{"formula": "orthorhombic Ni2Li2F7", "sg": "Ima2", "xc": "r²SCAN", "highest spin moment of any atom [Bohr magnetons]": 2.140}
{"formula": "rhombohedral Fe4CdCaO8", "sg": "R3m", "case": "same cell size and shape as CaZnFe4O8", "xc": "PBE+U", "highest spin moment of any atom [Bohr magnetons]": 4.088}
{"formula": "orthorhombic PdMnF4", "sg": "Cmmm", "xc": "GGA-PBEsol", "highest spin moment of any atom [Bohr magnetons]": 4.190}
{"formula": "triclinic FeLa2SiO6", "sg": "P-1", "xc": "PW91", "remark": "not the ground state", "highest spin moment of any atom [Bohr magnetons]": 3.477}
{"formula": "orthorhombic V2AgLiF8", "sg": "Cmcm", "xc": "r²SCAN", "highest spin moment of any atom [Bohr magnetons]": 1.900}
{"formula": "monoclinic Mn3Li3SbO8", "sg": "C2/m", "xc": "LAK", "highest spin moment of any atom [Bohr magnetons]": 4.480}
{"formula": "tetragonal CrHgO3", "sg": "P4/mbm", "xc": "r²SCAN", "highest spin moment of any atom [Bohr magnetons]": 2.400}
{"formula": "rutile NiF2", "sg": "P42/mnm", "xc": "GGA-PBE", "highest spin moment of any atom [Bohr magnetons]": 1.628, "experiment": "ordered moment 2 μB (tetragonal, for Ni, 23 K)"}
{"formula": "hexagonal AlNiY3S7", "sg": "P63", "case": "ferromagnetically ordered", "xc": "LDA", "highest spin moment of any atom [Bohr magnetons]": 1.118}
{"formula": "monoclinic Pb8Eu2BaLi4", "sg": "C2/m", "xc": "PBE+U", "highest spin moment of any atom [Bohr magnetons]": 6.760}
{"formula": "orthorhombic MnO2", "sg": "Pnnm", "xc": "HSE03", "highest spin moment of any atom [Bohr magnetons]": 2.835, "experiment": "MnO2 (rutile, P42/mnm): ordered moment 2.34 μB (for Mn, neutron scattering)"}
{"formula": "L12 Co3Ti", "case": "P = 16 GPa", "xc": "PW91", "remark": "doubtful", "highest spin moment of any atom [Bohr magnetons]": 0.158}